First-principles data

HSE06 gives SrIn2O4 (space group Fd-3m, #227) a cell volume per atom of 15.1 Å³ per atom. Experiment gives SrIn2O4 (Pnma) a volume of 13.10 Å³/atom (diffraction).
PBEsol predicts that Hf2PbC MAX phase has a cell volume per atom of 17.6 Å³ per atom.
r2SCAN gives ZrTiV3Ir (space group R3m, #160) a cell volume per atom of 15.7 Å³ per atom.
HISS predicts that MnCo5Ni4 (space group Pmmm, #47) (remark: doubtful) has a cell volume per atom of 12.6 Å³ per atom.
r2SCAN gives Ni2AuSn4 (space group R-3m, #166) a cell volume per atom of 19.7 Å³ per atom.
PBEsol gives WInO4 (space group P21/c, #14) a cell volume per atom of 12.1 Å³ per atom.
PET-OMat-S (machine-learned potential) gives Nb3AsP2 (space group Fdd2) a cell volume per atom of 16.7 Å³ per atom.
PBEsol predicts that MgZrSe2 (space group P63/mmc, #194) has a cell volume per atom of 19.8 Å³ per atom.
HSE06 gives La2Ni2O5 (space group P42/m, #84) a cell volume per atom of 13.1 Å³ per atom.
r2SCAN gives Ta5Ru6Cu (space group Immm, #71) a cell volume per atom of 15.2 Å³ per atom.
mBEEF predicts that Y3Al3In2N8 (space group P2/m, #10) has a cell volume per atom of 12.2 Å³ per atom.
r2SCAN gives Ba2SrSb2 (space group P-3m1, #164) a cell volume per atom of 43.1 Å³ per atom.
PET-OMat-S (machine-learned potential) gives HgSe (space group Pmmn, #59) a cell volume per atom of 33.8 Å³ per atom. Experimentally, HgSe (F-43m) has a volume of 28.15 Å³/atom (diffraction).
LDA gives V2Sn (space group I4/mmm, #139) a cell volume per atom of 15.0 Å³ per atom.
GFN1-xTB (tight binding) predicts that BP (space group Fmm2) has a cell volume per atom of 16.0 Å³ per atom. Experiment gives BP (F-43m) a volume of 11.68 Å³/atom (diffraction).
PBEsol predicts that orthorhombic perovskite YGaO3 has a cell volume per atom of 10.9 Å³ per atom.